Simulation summary

tetragonal Cl3NbO (P4_2/mnm)
functional: rev-vdW-DF2
mean atomic volume: 22.7 A^3/atom
experiment: volume 23.40 Å³/atom (diffraction)

hexagonal Br3CdCs (P6_3/mmc), +1% uniaxial strain along [0001]
functional: DFT-PBEsol
remark: doubtful
harmonic mean of the directional hole effective masses: 0.923 m_e

trigonal CdMgO4Zn2 (P3m1), P3m1 order with 30% unlike pairs
functional: SevenNet-0 (machine-learned potential)
mean atomic volume: 13.4 A^3/atom

rhombohedral Pb2SeTe (R-3m), +1% biaxial strain in the (0001) plane, other dimensions held
functional: GFN1-xTB (tight binding)
E_strained − E_unstrained: 3.642 meV per atom
direction-averaged in-plane stress σip (positive for tension): 2.022 GPa

monoclinic GeO4Si (C2), +0.75% biaxial strain in the (001) plane
functional: rigid-ion Morse (force field)
mean atomic volume: 18.0 A^3/atom

orthorhombic Mg3O4Zn (Imm2), +2% uniaxial strain along [100]
functional: DFT-PBE
static εr: 9.4

trigonal Ba2S6TiV (P-3m1), +1.5% biaxial strain in the (11-20) plane
functional: DFT (LDA)
computed band gap Eg: 0.00 eV

orthorhombic NiSb2 (Pnnm), +1.2% biaxial strain in the (001) plane
functional: DFT-PBE
longest center-to-vertex distance in the Ni coordination polyhedron: 2.601 Å
strain along the (001) plane normal: -1.133 %

rhombohedral SSe3Sn2 (R-3m)
functional: DFT-PBEsol
mean atomic volume: 25.6 A^3/atom

cubic NbW (Pm-3m)
functional: DFT-PBEsol
bulk modulus B0: 249 GPa

monoclinic CoNi2Pd3 (C2/m), -1.5% uniaxial strain along [001]
functional: SevenNet-l3i5 (machine-learned potential)
E_strained − E_unstrained: 1.431 meV per atom
axial stress under uniaxial loading (tensile positive): -2.227 GPa

tetragonal HfO8TiZr2 (P-4m2)
functional: SevenNet-l3i5 (machine-learned potential)
mean atomic volume: 11.2 A^3/atom